Computed values

AlB3P4 (Cm) (-0.8% biaxial strain in the (010) plane) was studied in PBEsol, where its atomic volume equals 13 A^3/atom.
NbZrSiC (P-6m2, #187) was studied in HISS, where its atomic volume equals 15 A^3/atom.
AlCu5 (Cmmm, #65) was studied in MACE-MPA-0 (machine-learned potential), where its atomic volume equals 12 A^3/atom.
Within LDA, BiPTe2Br2 (Pm, #6) is found to have an atomic volume of 30 A^3/atom.
Within HSE06, SrNiSiGe2 (Fmm2) is found to have an atomic volume of 18 A^3/atom.
SnCu4Ca (F-43m, #216) was studied in MACE-MPA-0 (machine-learned potential), where its atomic volume equals 16 A^3/atom.
Within PBEsol, Al3InN4 (R3m, #160) is found to have an atomic volume of 12 A^3/atom.
magnetite (Fe3O4) (external pressure of 5 GPa) was studied in r²SCAN, where its atomic volume equals 11 A^3/atom. When Fe3O4 (Fd-3m) at ambient pressure is measured, the volume is 10.57 Å³/atom (diffraction).
AlGa2Te3 (C2/m, #12) (uniaxial strain ε = +2.4% along [010]) was studied in r2SCAN+D3(BJ), where its atomic volume equals 31 A^3/atom.
In2Pd (Fm-3m, #225) was studied in PBEsol, where its atomic volume equals 21 A^3/atom.
Al2In2N3Sb (Pm, #6) (+1.5% (100) biaxial strain) was studied in PBEsol, where its atomic volume equals 17 A^3/atom.
CoNaO2 (P4/nmm, #129) was studied in HSE06 (remark: not the ground state), where its atomic volume equals 13 A^3/atom.
GaZn2Rh6Hf3 (Immm, #71) (external pressure of 15 GPa) was studied in optB88-vdW, where its atomic volume equals 14 A^3/atom.
TiCd2O4 (C2/m, #12) was studied in r²SCAN, where its atomic volume equals 12 A^3/atom.
CaSrBa2 (Cmm2, #35) was studied in rev-vdW-DF2, where its atomic volume equals 53 A^3/atom.
Within PBEsol, Zn7HgS6Te2 (P3m1, #156) (+2% (0001) biaxial strain) is found to have an atomic volume of 23 A^3/atom.
Within PBEsol, NiCo3V2 (Cmmm, #65) (external pressure of 2.5 GPa) is found to have an atomic volume of 11 A^3/atom.
Within optB88-vdW, LaLiOS (P4/nmm, #129) is found to have an atomic volume of 18 A^3/atom.
Within MACE-MPA-0+D3(BJ) (machine-learned potential), Y2O2BrI (P4mm, #99) (remark: doubtful: it relaxed to a cell whose proportions differ from the given one's by over 8%) is found to have an atomic volume of 21 A^3/atom.
1T-NbSe2 (P-3m1, #164) (uniaxial strain ε = -0.75% along [1-100]) was studied in GFN1-xTB (tight binding), where its atomic volume equals 17 A^3/atom. In the lab, unstrained NbSe2 (P-6m2) shows a volume of 21.56 Å³/atom (diffraction).
Within r²SCAN, Ir2WTi3 (P4/mmm, #123) is found to have an atomic volume of 15 A^3/atom.
Within HISS, LiCo2GaO4 (I-42m) (remark: not the ground state) is found to have an atomic volume of 11 A^3/atom.
Within PET-MAD-S 1.6 (machine-learned potential), In2KF7 (Cmmm, #65) is found to have an atomic volume of 15 A^3/atom. When In2KF7 (P21/m) is measured, the volume is 14.44 Å³/atom (diffraction).
Within r²SCAN, BiSbO4 (I41/a, #88) is found to have an atomic volume of 14 A^3/atom. As measured, BiSbO4 (C2/c) has a volume of 12.86 Å³/atom (293 K, diffraction).